According to DFT (PBEsol), ZnPd2Zr (space group I4/mmm) has a formation energy per atom of -0.7 eV/atom.
At the MS2 level, MgCu2Sr2O2S2 (space group I4/mmm) (remark: doubtful: it includes the strain energy of another functional's geometry) shows a formation energy per atom of -1.8 eV/atom.
According to DFT (PBEsol), In2AgAsS2 (space group I-4m2) (remark: without LO-TO splitting) has a maximum zone-center phonon frequency (no LO-TO splitting) of 291 cm-1.
According to r2SCAN meta-GGA, Y2GaInN4 (space group R3m) has a volume of 16 Å³ per atom.
At the HSE06+D3(BJ) level, niobium disulphide (space group R-3m) (at 0.5 gigapascals) (remark: without LO-TO splitting) shows a maximum zone-center phonon frequency (no LO-TO splitting) of 435 cm-1. Experiment gives NbS2 (3-layer polytype, R3m) at ambient pressure a highest zone-centre phonon of 450 cm⁻¹ (Raman spectroscopy).
At the DSH+SOC level, InLaF6 (space group Fm-3m) (under biaxial strain of +2% in the (001) plane) shows a theoretical minimum vertical band gap of 12.54 eV.
At the MACE-MPA-0 (machine-learned potential) level, CuCoWTi (space group Pmmm) (-1% uniaxial deformation along [001]) shows a frequency of the lowest Γ-point optical mode (negative values denote imaginary frequencies) of 78.88 cm-1.
According to DFT (PBEsol), HfGa2MgO6 (space group R3) has a C33 of 260.1 GPa, a C44 of 70.22 GPa, a ν (Hill average) of 0.313, a v_L (polycrystal) of 6.383 km s⁻¹, a transverse sound velocity v_t of the polycrystalline aggregate of 3.328 km s⁻¹ and a Debye temperature derived from elastic moduli of 506.0 K.
At the optB88-vdW level, Sc2IrPd (space group Cmmm) shows a theoretical energy band gap of 0.0 eV.
According to rev-vdW-DF2, Al3GaAsSb3 (space group Amm2) (at 4 gigapascals) has a volume of 27 Å³ per atom.
At the DFT (PBEsol) level, monoclinic zinc tungsten oxide (-2.4% uniaxial deformation along [001]) shows a total (electronic + ionic) dielectric constant of 18. In experiments on unstrained ZnWO4 (P2/c), the static permittivity is 16.6.
According to MACE-MPA-0 (machine-learned potential), Sc2BaO2 (space group I4/mmm) has a C44 of 15.44 GPa, a ν (Hill average) of 0.222, a v_L (polycrystal) of 4.288 km s⁻¹, a transverse sound velocity v_t of the polycrystalline aggregate of 2.563 km s⁻¹ and a Debye temperature derived from elastic moduli of 288.2 K.